DFT results

Compound  Space group  Case  Method  Remark  Result  experiment
tetragonal ordered BaIn2.5Al1.5  P-4m2, no. 115  -1.5% biaxial strain in the (001) plane  r2SCAN meta-GGA  -  ε_zz (z normal to the (001) plane) 0.966 %  -
MnNi7  P-6m2  -  r2SCAN meta-GGA  -  theoretical density 8.857 g/cc; mean NN distance 2.456 Å; length of lattice vector a 4.990 Å; lattice parameter c 4.050 Å; Mn-site bond length averaged over the 12 nearest neighbours 2.502 Å  -
monoclinic C3H6S  P21/c, no. 14  at 1.5 GPa  r²SCAN+D3(BJ)  -  harmonic average of the effective mass of holes over crystal directions 2.243 m0  -
tetragonal Ni5Au2Sb  I4/mmm, no. 139  on the lattice of Ni5Mn2Sb  DFT (PBEsol)  -  elastic stiffness constant C33 378.8 GPa; elastic stiffness constant C44 113.6 GPa; ν (Hill average) 0.368; aggregate compressional wave velocity V_P 5.627 km s⁻¹; speed of sound (shear waves, polycrystal) 2.572 km s⁻¹; Debye temperature Θ_D from the average sound velocity 379.4 K  -
orthorhombic SiCoGe  Pnma, no. 62  -  DFT-LDA  doubtful: it includes the strain energy of another functional's geometry  formation energy per atom -0.19 eV atom⁻¹  -
orthorhombic Ca3LaSe4  Cmmm, no. 65  -  WC  -  calculated VBM–CBM gap 0.00 eV  -
tetragonal Sc4As2PSe  P4/mmm, no. 123  -  HISS  -  average DOS within approximately ±0.2 eV of the Fermi level 0.175 states/eV per atom; G_Hill 70.25 GPa; E_VRH 170.8 GPa; elastic stiffness constant C11 222.2 GPa; elastic stiffness constant C12 39.20 GPa; elastic stiffness constant C13 39.49 GPa  -
orthorhombic LaTaN2O  Fmmm, no. 69  started as Fmmm  HSEsol  -  calculated lowest direct bandgap 1.589 eV; median photon energy hν for optical transitions 5.334 eV  LaTaN2O (alloy, Imma): band gap 2.0 eV (optical measurement)
tetragonal RaAgSF  P4/nmm, no. 129  -  r2SCAN meta-GGA  -  incompressibility 56 GPa  -
tetragonal CaRuC  P4/nmm, no. 129  -  r²SCAN+SOC  -  average volume per atom 19.0 Å^3/atom  -
hexagonal Ti6Al2P  P-62m, no. 189  -  MGGAC  -  calculated VBM–CBM gap 0.00 eV  -
InGa2AlSb4  Aem2  -  HSE06 hybrid DFT  -  absorption edge at α = 10 μm⁻¹ 1.931 eV; optical reflectivity at a wavelength of 589 nm 40.94 %; n(589 nm) 4.440; extinction coefficient k at 589 nm 0.692; n(193 nm) 0.913; extinction coefficient k at 193 nm 2.540  -